cubic perovskite lead hafnate
functional: DD-r²SCANH with spin-orbit coupling
computed Eg: 3.56 eV
expt.: PbHfO3 (perovskite, Pbam): band gap 3.4 eV (optical measurement)

TbBi3S6 (space group P2_1/m, No. 11)
functional: DFT-HSE06
remark: 4f levels left out
computed Eg: 1.79 eV

Mg(ClO4)2·2H2O (space group C2/m)
functional: DD-r²SCANH
computed Eg: 10.97 eV

Sc8V7WO32 (space group P1, No. 1)
functional: DFT-HSE06
computed Eg: 2.13 eV

chalcopyrite silver aluminum selenide (space group I-42d, No. 122)
functional: DD-RSH-CAM with spin-orbit coupling
computed Eg: 2.90 eV
expt.: band gap 2.55 eV (chalcopyrite)

La2EuO3 (space group P-3m1, No. 164)
functional: r²SCAN+rVV10
computed Eg: 0.00 eV

As2Se3 (arsenic triselenide) (space group C2/m, No. 12)
functional: DFT-HSE06
computed Eg: 1.06 eV
expt.: As2Se3 (amorphous): optical gap 1.76 eV (Tauc plot)

LiZnI3 (space group Cmc21)
functional: HSE06+D3
computed Eg: 4.02 eV

MgCd16Zn7Se16S8 (space group Pm, No. 6)
functional: HSEsol
computed Eg: 1.98 eV

TiVO3 (space group R3c)
functional: DFT-HSE06
computed Eg: 1.34 eV

SnP4O12 (space group Pbcn)
functional: DFT-HSE06
computed Eg: 5.69 eV

KMgBi (space group P4/nmm), start: HSE06
functional: GW (G0W0@HSE06)
computed Eg: 1.34 eV
expt.: band gap 0.02 eV (single crystal, 5.2 K, scanning tunnelling spectroscopy)